Simulation summary

orthorhombic ordered WSe₁.₅Te₀.₅ (space group Pmc2₁, orthorhombic) / PET-OMat-S+D3(BJ) (machine-learned potential) / atomic volume: 21.3 Å³ per atom
orthorhombic Ta₂O₅ (space group Cmmm, orthorhombic), -2% uniaxial deformation along [010] / DFT (PBE) / a: 3.914 Å / unit-cell edge length b: 12.88 Å / length of lattice vector c: 3.891 Å / theoretical density: 7.477 g/cm3 / mean nearest-neighbor separation: 1.944 Å / shortest center-to-vertex distance in the Ta coordination polyhedron: 1.899 Å [expt.: unstrained Ta2O5 (rhombic): density = 8.2 g/cm³]
ZrTiTa2Si2 (space group Amm2), at 9 GPa / SCAN / density of electronic states g(E) within roughly 0.2 eV on either side of the Fermi level: 0.736 states/eV per atom
monoclinic GeSn₂N₄ (space group Pm, monoclinic), under 4 GPa pressure / r2SCAN meta-GGA / theoretical energy band gap: 0.98 eV
ScAg2Cd (space group Fm-3m) / PET-MAD-S 1.6 (machine-learned potential) / atomic volume: 19.0 Å³ per atom
rock-salt InN (space group Fm-3m, cubic), under 12 GPa pressure / DFT (PBEsol) / atomic volume: 11.8 Å³ per atom [expt.: InN (P63mc) at ambient pressure: volume = 15.39 Å³/atom (diffraction)]
half-Heusler LiInSn (space group F-43m, cubic) / DFT (PBEsol) (remark: doubtful) / density of electronic states g(E) within roughly 0.2 eV on either side of the Fermi level: 0.063 states/eV per atom
trigonal CrTiNbN₃ (space group P3m1, trigonal) / PET-OMat-S (machine-learned potential) / atomic volume: 9.8 Å³ per atom